First-principles data

- B2Rh2Sr in Fddd: DFT-r2SCAN elastic shear modulus 63 GPa, elastic modulus 166 GPa
- Mg2SSe in R-3m, temperature: 300, mass of: Se, mass: 32.1: Boltzmann equation in PET-MAD, on a structure that the potential relaxed and DFT didn't, with Se's mass set to 32.1 mean phonon thermal conductivity at 300 K from ML-potential Boltzmann transport with mass substitution on one element 7.71 W/(m K), phonon thermal conductivity κ_ph in the best heat-conducting direction at 300 K with the mass of one atomic species altered (Boltzmann transport, machine learning interatomic potential) 8.51 W/(m K), lowest directional κ_L at 300 K from the phonon Boltzmann transport equation using a machine-learning interatomic potential, with one element's mass modified 7.31 W/(m K), ratio of maximum to minimum directional lattice thermal conductivity at 300 K from the Boltzmann transport equation with a machine learning potential and a modified atomic mass for one element 1.16, average κ_L at 300 K without isotope scattering (MLIP, BTE, one element's mass altered) 7.97 W/(m K), MLIP-BTE average phonon linewidth normalized by frequency at 300 K with mass substitution on one element 1.91 %
- TiO2 in C2/m: DFT-r2SCAN mean atomic volume 12.5 Å³/atom; vs measured: TiO2 (P42/mnm): volume 10.39 Å³/atom (diffraction)
- Sc3ZrON3 in Pm-3m, spin-orbit: if heavy: DFT-r2SCAN logarithmic average phonon frequency ω_log in r2SCAN, including any spin-orbit correction 43.3 meV, defect-free London length λ_L calculated with r2SCAN, including the spin-orbit correction if any 38 nm, ξ_clean (r²SCAN, incl. spin-orbit coupling correction, if any) 1547 nm, λ_ep⟨(ħω)²⟩ in r²SCAN, including any correction for spin–orbit coupling 872 meV²
- La4NdRu4As2P2O6 in I4/mmm: DFT-r2SCAN formation energy ΔE_cp relative to the most competing phases 53 meV atom⁻¹, Fermi-level density of states 0.23 per eV per atom
- CrMgN8Sc3Zr3 in P2/m: DFT-r2SCAN mean atomic volume 11.2 Å³/atom
- Cl2Ge2H2SeSi in P21/c: r2SCAN with independent particles and HSE06's gap spread in the absorption edge across light polarizations 2.76 eV, electronic contribution to the relative permittivity at the independent-particle level 4.81, theoretical maximum solar cell efficiency for a film 500 nm thick 25.4 %, abs. coeff. (589 nm) 7.34 per μm
- Ba6O8Zr in Fm-3m: r2SCAN+rVV10 elastic shear modulus 43 GPa, elastic modulus 109 GPa
- Na2NiO4Ti(110) in Pbcm: r2SCAN+U surface energy per unit area 0.99 J m-2
- delafossite AgScO2 in R-3m: an optimally tuned hybrid with spin-orbit coupling calculated band gap 4.31 eV; vs measured: optical gap 3.8 eV (powder, diffuse reflectance)
- AlAs8In7 in F-43m: DFT-r2SCAN ε_∞ 11.97
- Be3CoS4 in P-43m, temperature: 300, mass of: Co, mass: 65.4: Boltzmann equation in r2SCAN, with Co's mass set to 65.4 (remark: without scattering by spins) κ_l,avg (300 K, BTE, r2SCAN, mass of one element modified) 51.98 W/(m K), r2SCAN Boltzmann-transport lattice thermal conductivity κ_l along the best-conducting direction at 300 K after mass substitution on one element 51.98 W/(m K), lattice thermal conductivity along the least conductive direction at 300 K (BTE, r2SCAN, one element's atomic mass modified) 51.98 W/(m K), lattice thermal conductivity anisotropy κ_max/κ_min at 300 K with one element's mass changed (BTE, r2SCAN) 1.00, mean phonon thermal conductivity of the isotopically pure crystal at 300 K from the Boltzmann transport equation in r2SCAN, with the mass of one element altered 53.05 W/(m K), r2SCAN phonon thermal conductivity in the a direction at 300 K from Boltzmann transport theory with one element's mass artificially altered 51.98 W/(m K)
- BaSi2PN5 in P212121: r2SCAN+rVV10 B_0 185 GPa
- fluorite-type platinum dialuminide: DFT-r2SCAN elastic shear modulus 44.6 GPa, elastic modulus 121 GPa
- NSc5Si3 in P63/mcm: DFT-r2SCAN formation enthalpy -1.10 eV atom⁻¹
- GeHfIrLi2RhSiTi in R3m, temperature: 900, bands: hse06, carriers: holes, doping: 19: r2SCAN's bands fitted to HSE06's (with spin-orbit coupling) HSE06+SOC band gap of the bands used 2.07 eV
- Ti2W in P-3m1: r2SCAN+rVV10 magnetic moment per atom 0.00 μB/atom
- Bi3PbTl4 in Pmm2: r2SCAN, intrinsic part, bands filled at 300 K spin Hall conductivity (r2SCAN) 499 ħ/e S/cm, r²SCAN intrinsic SHC for a spin current polarized along its flow direction 129 ħ/e S/cm
- CaGe in Cmcm, spin-orbit: if heavy: DFT-r2SCAN e-ph-limited resistivity at 300 K, minimised over current direction 24.71 μΩ cm, ratio of the largest to the smallest principal resistivity 2.93, phonon-limited resistivity at 77 K from the Ziman formula (r2SCAN, including any spin-orbit correction) 5.51 μΩ cm, phonon-limited TCR at 300 K (r2SCAN, including any SOC correction) 0.362 % per K, r2SCAN Drude scattering time τ of electrons at 300 K, including any SOC correction 15.4 fs, r2SCAN plasma energy including any spin-orbit correction 2.97 eV
- AlGeIn3LiSb3 in P1: DFT-r2SCAN formation enthalpy -0.26 eV atom⁻¹
- CsSbTe in P21/m, (110) surface: DFT-PBEsol (remark: perhaps lowered by a distortion) surface energy per unit area 0.12 J m-2
- MgAl4SiP6 in P21: DFT-r2SCAN r2SCAN-BTE phonon thermal conductivity at 300 K, maximised over all directions 42.36 W/(m K)
- Hg3MgSe4 in P-43m: r2SCAN+rVV10 crystal density 6.93 g/cm3, formation energy ΔE_cp relative to the most competing phases 37 meV atom⁻¹, E_coh per atom 2.38 eV atom⁻¹
- NbP4V in Cm: DFT-r2SCAN mean atomic volume 14.9 Å³/atom
- Ge5P6Se5 in Pm: DFT-HSE06 calculated direct gap E_g^dir 0.91 eV
- HfMg2N6Zr3 in C2/m: DFT-PBEsol B_0 222 GPa
- BaInLaSe4 in P21: r2SCAN+rVV10 mean atomic volume 30.8 Å³/atom
- B2Ba2HgO6 in C2/m: r2SCAN0 formation enthalpy -2.50 eV atom⁻¹
- AcLa2Po3 in P-3m1: DFT-r2SCAN CIELAB a* − b* 27
- BeMgSe2 in I-42d, temperature: 300: Boltzmann equation in PET-MAD, on a structure that the potential relaxed and DFT didn't direction-averaged lattice thermal conductivity at 300 K from the phonon BTE with a machine-learning interatomic potential 20.28 W/(m K), largest principal value of the lattice thermal conductivity tensor at 300 K (machine learning interatomic potential, phonon BTE) 21.19 W/(m K), smallest principal value of the MLIP-based BTE lattice thermal conductivity tensor at 300 K 18.47 W/(m K), ratio of κ_L along the most conductive direction to that along the least conductive at 300 K (Boltzmann transport, ML interatomic potential) 1.15, Tr(κ_L)/3 of the isotope-pure crystal at 300 K from the phonon Boltzmann equation with an ML interatomic potential 22.41 W/(m K), mean relative phonon linewidth at 300 K (BTE, machine-learning potential) 0.56 %
- beta1-AlCu3: r2SCAN, for the best-conducting or the mean polarisation lowest plasmon energy for the most conductive or the average polarisation 2.46 eV
- CsRbHfO3 in P21/m: DFT-r2SCAN B_0 47 GPa